Calculated properties

Crystal & Space group & System & Functional & Remark & Result & expt. \\
\hline
τ-MnAl & - & under biaxial strain of -2.4% in the (110) plane & DFT-r2SCAN & - & lowest optical phonon at the zone centre (negative if imaginary) 275.3 cm⁻¹ & - \\
Na₂MnSnCl₆ & R3 & - & DFT-HSE06 & - & density 2.771 g/cm³; mean distance to the nearest neighbour 2.628 Å; lattice constant a 6.934 Å; lattice constant c 18.67 Å; mean distance from the Cl site to its 4 nearest neighbours 2.778 Å & - \\
CsBrF6 & R-3m & +0.75% biaxial strain in the (11-20) plane & DFT (LDA) & - & volume 16.2 Å³ per atom & unstrained CsBrF6 (R-3): volume = 17.48 Å³/atom (diffraction) \\
InGa₃P₃As & Cm & - & PBEsol+D3(BJ) & doubtful: it includes the strain energy of another functional's geometry & formation energy -0.27 eV per atom & - \\
In₂Al₄N₅As & Cm & - & SOGGA11 & - & density of states within about 0.4 eV of the Fermi level 0.052 states/eV per atom & - \\
Ta6C5 & C2/m & -2% biaxial strain in the (001) plane & r²SCAN+SOC & - & calculated band gap 0.00 eV & - \\
B₂NP & P3m1 & - & PET-OMAD-S (machine-learned potential) & - & bulk modulus 217 GPa & - \\
SnSi₄ & C2/m & - & DFT-r2SCAN & without LO-TO splitting & highest zone-center phonon frequency 494 cm⁻¹ & - \\
InGa₂AlN₂As₂ & Pm & - & DFT-HSE06 & - & calculated band gap 0.00 eV & - \\
LaTi₂PdRh & Fmm2 & - & DFT-PBEsol & doubtful: it relaxed to a cell whose proportions differ from the given one's by over 8% & density of states within about 0.4 eV of the Fermi level 0.876 states/eV per atom; highest zone-centre vibration of the computed cell 309.7 cm⁻¹; energy of mixing from LaTi2Rh2 and LaTi2Pd2 in the I4/mmm structure -14.68 meV/atom & - \\
hexagonal Mn₃Ge & - & uniaxially strained by -2.25% along [0001] & PBEsol+SOC & - & net magnetic moment 2.17 μB per atom & unstrained Mn3Ge (D0_22, I4/mmm): saturation moment per atom = 0.23 μB (298 K, composition Mn3.4Ge) \\
KRb₃Cl₄F₄ & Amm2 & +1.8% shear, axes [001] and [100] & DFT-PBEsol & - & energy relative to the unstrained cell 0.097 meV/atom; shear stress 0.073 GPa & - \\